Simulation summary

| Compound | Symmetry | System | Functional | Average volume per atom [Å³ per atom] | experimental value |
|---|---|---|---|---|---|
| OsMg2Si | P63/mmc | - | r²SCAN | 16.8 | - |
| Li2Be2GeO5 | Pna21 | - | r²SCANh | 8.6 | - |
| K3TbAs2 | P-3m1 | - | r²SCAN+rVV10 | 43.1 | - |
| FeCdOCl3 | P2/m | - | r²SCAN+U | 28.0 | - |
| K2AgVSe4 | Fddd | - | PBE | 30.2 | volume 28.67 Å³/atom (diffraction) |
| FeAlF6 | R-3 | - | r²SCAN+U | 11.6 | - |
| antifluorite Li2Te | - | - | r²SCAN | 23.0 | volume 22.93 Å³/atom (diffraction) |
| Ta2CN | P63/mmc | - | r²SCAN | 11.1 | - |
| Y2MnCrO7 | Imma | - | r²SCAN+U | 11.1 | - |
| Re2SnO6 | C2/m | - | r²SCAN | 11.0 | - |
| K2SrTa2O7 | I4/mmm | no spin | r²SCAN | 14.4 | K2SrTa2O7 (I4/mmm): volume 14.42 Å³/atom (diffraction) |
| Pt2U3Si4 | P-62m | - | r²SCAN | 19.8 | - |